| Formula | Symmetry | System | Method | Remark | Result | measured |
|---|---|---|---|---|---|---|
| cubic Cd3PbSe4 | No. 221 | using the Cd3PbS4 cell parameters | DFT-LDA | - | K0 126 GPa | - |
| monoclinic NiWO4 | - | - | r²SCAN | not the ground state | largest single-site spin moment (m_max) 1.677 μB | ordered moment = 2.25 μB (for Ni, by neutron diffraction, on a single crystal) |
| β-brass (CuZn) | No. 221 | under biaxial strain of +0.75% in the (111) plane | GGA-PBEsol | - | DOS within ~0.2 eV of EF 0.245 states/eV per atom; mean magnitude of the group velocity on the Fermi surface 12.93 10⁵ m/s; strain energy per atom 0.926 meV per atom; mean in-plane stress (negative in compression) 1.942 GPa | - |
| rhombohedral Mo7Co6 | No. 166 | +4.5% [1-100] uniaxial strain | GGA-PBEsol | - | computed electronic band gap 0.00 eV | - |
| trigonal In3AlSb2As2 | No. 156 | - | r²SCAN | - | K0 52 GPa | - |
| cubic CaLaIn4 | No. 216 | - | r²SCAN | - | volume per atom 27.1 Å³/atom | - |
| cubic Li2PdIn | No. 216 | - | GGA-PBEsol | - | K0 68 GPa | - |
| C26H26S2 | P-1 | at 4 GPa | DFT-LDA | doubtful | harmonic mean of the directional hole effective masses 1.107 mₑ | - |
| gamma-MoNi3 | - | under biaxial strain of +2.4% in the (010) plane | r2SCAN+rVV10 | - | DOS within ~0.2 eV of EF 0.665 states/eV per atom; strain energy per atom 19.03 meV per atom; mean in-plane stress (negative in compression) 10.84 GPa | - |
| orthorhombic CTe2 | No. 60 | at a pressure of 2 GPa | DFT-LDA | - | volume per atom 26.0 Å³/atom | - |
| orthorhombic AuAlO2 | No. 33 | using the AgAlO2 cell parameters | HSE | - | computed electronic band gap 2.18 eV | - |
| Zr2CoPtSi2 | C2/m | - | vdW-DF3-opt1 | - | DOS within ~0.2 eV of EF 0.499 states/eV per atom | - |